First-principles data

crystal & space group & case & measured & method & remark & result \\
\hline
ordered In₀.₅Al₀.₅Sb & P4̄m2 & under biaxial strain of -2.25% in the (001) plane & - & HSE06@PBE & - & theoretical smallest direct gap 0.949 eV \\
GaBP₂ & P3m1 & - & - & PW91 & - & energy of formation -0.13 eV/atom \\
cadmium iron oxide CdFeO₂ & P4/mmm & external pressure of 4.5 GPa & - & PBEsol & doubtful & lattice constant c 3.035 Å \\
copper iron platinum fluoride CuFePt₂F₁₂ & P1̄ & -0.75% [100] uniaxial strain & - & AM05 & - & largest spin moment on one atom 3.903 μB \\
β′-ZnAg & Pm-3m & - & C11 101.9 GPa (ultrasonic pulse-echo data of Matsuo 1980), C44 54.8 GPa (ultrasonic pulse-echo data of Matsuo 1980) & PET-OMat-S (machine-learned potential) & - & shear modulus (Hill average) 20.40 GPa; Young's modulus (Hill average) 56.69 GPa; elastic constant C11 89.82 GPa; elastic constant C12 83.38 GPa; elastic constant C44 53.53 GPa; Poisson's ratio (Hill average) 0.390 \\
potassium tungsten chloride K₂WCl₆ & Fm3̄m & external pressure of 1 GPa & - & PBE+D3(BJ)-ATM & - & density of states at the Fermi level 1.233 states/eV per atom \\
tantalum tungsten selenide TaWSe₄ & - & two-dimensional structure & - & PBEsol & - & lattice constant a 3.357 Å; lattice constant b 5.813 Å; mean distance to the nearest neighbour 2.542 Å; height between the outermost atoms 3.386 Å \\
Ba2Sn2N3F3 & Cm & - & - & PET-MAD-S 1.6 (machine-learned potential) & - & shear modulus (Hill average) 43.68 GPa; Young's modulus (Hill average) 110.0 GPa; Poisson's ratio (Hill average) 0.259; longitudinal speed of sound in a polycrystal 4.681 km/s; transverse speed of sound in a polycrystal 2.671 km/s; elastic Debye temperature 346.6 K \\
Li8SeS3 & Pm-3m & - & - & revPBE & - & mean electron mass 0.40 m_e \\
ordered LiTa₀.₅Nb₀.₅O₃ & R3 & -0.75% [0001] uniaxial strain & - & PET-MAD-S 1.6 (machine-learned potential) & - & energy relative to the unstrained cell 0.393 meV/atom; uniaxial stress, positive in tension -1.565 GPa \\
TlLuPI & R3m & -3.6% equibiaxial strain in (0001), other strain components zero & - & HSE06@PBE & - & theoretical smallest direct gap 3.051 eV \\
sodium antimonide NaSb & P6₃/mmc & NiAs-type input structure & - & PBEsol & doubtful & density of states within about 0.2 eV of the Fermi level 0.482 states/eV per atom; mean Fermi velocity 3.474 10⁵ m/s \\
Li4Fe3NiO8 & R-3m & - & - & LDA & doubtful & density of states within about 0.4 eV of the Fermi level 0.666 states/eV per atom; spin polarisation near the Fermi level -55.86 % \\
Si₁₁C & Cm & sheared by +1.5% between the [010] and [001] axes & - & MEAM (force field) & - & energy relative to the unstrained cell 0.705 meV/atom; shear stress 0.816 GPa \\
iron nickel boride FeNiB & Ima2 & -1.2% [010] uniaxial strain & - & PBEsol & - & longest distance from Fe to its first shell of neighbours 2.682 Å; mean transverse strain 0.372 % \\
barium manganese cobalt oxide Ba₆MnCo₃O₁₂ & C2 & - & - & PBE+U & - & largest spin moment on one atom 3.520 μB \\
ordered PtGe₀.₅Si₀.₅ & P4/mmm & lattice fixed to that of Ni₂GeSi & - & LDA & doubtful: it relaxed to a cell whose proportions differ from the given one's by over 8% & density of states within about 0.2 eV of the Fermi level 0.270 states/eV per atom; mean Fermi velocity 10.00 10⁵ m/s \\
CsCl-type RhIn & - & - & a = 3.2 Å (CsCl type (B2)) & PBEsol & - & density 11.14 g/cm³; mean distance to the nearest neighbour 2.763 Å; lattice constant a 3.190 Å; mean distance from the In site to its 8 nearest neighbours 2.763 Å \\
MoSn2S6 & R-3 & -1% uniaxial strain along [0001] & - & rev-vdW-DF2 & - & mean transverse strain 0.136 % \\
PtNi3Ge4 & Pmc21 & - & - & PBEsol & - & theoretical band gap 0.00 eV \\
molybdenum oxide MoO₂ & Fd3̄m & - & - & CHGNet 0.3.0 (machine-learned potential) & - & elastic constant C11 27.93 GPa; elastic constant C12 79.04 GPa; elastic constant C44 23.89 GPa \\
ordered MoS₀.₇₅Se₀.₅Te₀.₇₅ & P3m1 & - & - & PBE+D3(BJ) & - & energy of formation -0.62 eV/atom \\
ordered YTa₀.₅Nb₀.₅O₄ & C2 & -1.5% [001] uniaxial strain & - & MACE-MPA-0 (machine-learned potential) & without LO-TO splitting & top optical phonon 780 cm-1 \\
ordered In₀.₅Ga₁.₅O₃ & R3̄ & R3̄ site ordering, fraction of unlike pairs = 50% & In0.5Ga1.5O3 (alloy): band gap 4.55 eV (PLD film) & HSE06@PBE & - & theoretical band gap 3.69 eV \\